Computed values

compound; space group; system; theory; remark; top optical phonon [cm-1]; experiment
rutile hafnium(IV) oxide; -; -; PET-MAD-S 1.6 (machine-learned potential); without LO-TO splitting; 799; HfO2 (P21/c): highest zone-centre phonon = 773 cm⁻¹ (Raman scattering)
GeV2Te4; I-4m2, no. 119; -; PET-OMat-S (machine-learned potential); without LO-TO splitting; 210; -
BaSnO2; P4/nmm; -; rev-vdW-DF2; without LO-TO splitting; 398; -
Al2SbAs; P3m1; on the lattice of Ga2SbAs; PBE; without LO-TO splitting; 342; -
θ-Al2O3; C2/m; -; PBEsol; without LO-TO splitting; 820; Al2O3 (corundum, R-3c): highest zone-centre phonon = 751 cm⁻¹ (ceramic, Raman backscattering)
zirconium titanate; C2/m, no. 12; +1.5% biaxial strain in the (010) plane; r²SCAN; without LO-TO splitting; 827; unstrained ZrTiO4 (zirconium titanate, Zr/Ti disordered, Pbcn): highest zone-centre phonon = 790 cm⁻¹ (powder, Raman spectroscopy)
TiIrO4; Pmmm, no. 47; -; MACE-MPA-0 (machine-learned potential); without LO-TO splitting; 690; -
ReNiBi; F-43m, no. 216; -; RPBE; "doubtful: differences from other cells or methods may come from unequal k-meshes, smearings or other settings; without LO-TO splitting"; 201; -
ZrSiC2; R3m; +4.5% biaxial strain in the (0001) plane, other dimensions held; PET-OMat-S (machine-learned potential); without LO-TO splitting; 683; -
CdGa2S4; Fd-3m; -; PET-OMat-S (machine-learned potential); without LO-TO splitting; 371; CdGa2S4 (I-4): highest zone-centre phonon = 363 cm⁻¹ (single crystal, room-temperature Raman)
EuGe2-type calcium disilicide; -; -; PBEsol; without LO-TO splitting; 433; CaSi2 (layered Zintl phase, R-3m): highest zone-centre phonon = 415 cm⁻¹ (powder, Raman spectroscopy)
GaAlN2; P3m1, no. 156; +2% biaxial strain in the (0001) plane, other dimensions held; PBE; without LO-TO splitting; 725; -
moly disulfide; -; sheet, +3% uniaxial strain along a shortest lattice vector, other dimensions held; REBO (force field); without LO-TO splitting; 498; -
MgZnO2; P3m1, no. 156; -3% uniaxial strain along [0001]; PBE; without LO-TO splitting; 518; -
omega-phase titanium; -; -; rev-vdW-DF2; without LO-TO splitting; 214; -
Sc2Ni2SnS; R3m; -; PET-OMat-S (machine-learned potential); without LO-TO splitting; 263; -
SrPbCl4; P4/nmm, no. 129; -; vdW-DF-C09; without LO-TO splitting; 248; -
HfSnO4; P-4m2; -; vdW-DF-cx; without LO-TO splitting; 686; -
Mg2GeZnO4; P4mm, no. 99; on the lattice of Mg2CdZnO4; PBEsol; without LO-TO splitting; 583; -
CaTaFe4; F-43m, no. 216; -; MACE-MPA-0 (machine-learned potential); without LO-TO splitting; 267; -
PbHf2SiO8; Imm2, no. 44; -; PET-OMat-S (machine-learned potential); without LO-TO splitting; 788; -
hunchunite (Au2Pb); -; -; LDA; without LO-TO splitting; 209; -
bismuth monotelluride; Fm-3m, no. 225; -; LAK; without LO-TO splitting; 76; BiTe (P-3m1): highest zone-centre phonon = 128 cm⁻¹ (film, Raman at room temperature)
CsKPtF6; F-43m; -; PBEsol; without LO-TO splitting; 571; -
Si2GeSn; R3m; +2.4% uniaxial strain along [1-100], other dimensions held; r²SCAN; "doubtful: differences from other cells or methods may come from unequal k-meshes, smearings or other settings; without LO-TO splitting"; 381; -
GeSi3; R3m; +3% biaxial strain in the (0001) plane; PBE; without LO-TO splitting; 464; Si0.75Ge0.25 (diamond-type random alloy, Fd-3m): highest zone-centre phonon = 502 cm⁻¹ (film, 300 K, Raman scattering)
AuIn2; Fm-3m; -; PBEsol; without LO-TO splitting; 122; -
wurtzite cadmium monosulfide; P63mc, no. 186; -; PBE; without LO-TO splitting; 280; CdS (F-43m): highest zone-centre phonon = 246 cm⁻¹ (film, 4.1 nm, 100 K, in situ resonant Raman)
CaGa2; P63/mmc, no. 194; +1% biaxial strain in the (0001) plane; PBEsol; without LO-TO splitting; 238; -
AlInGa2O6; P-3m1, no. 164; -; MACE-MPA-0 (machine-learned potential); without LO-TO splitting; 654; -
aluminium nitride; -; sheet, +1.6% biaxial strain in its plane; r²SCAN+rVV10; without LO-TO splitting; 833; -
SiSn; P63mc; -; GFN1-xTB (tight binding); without LO-TO splitting; 361; -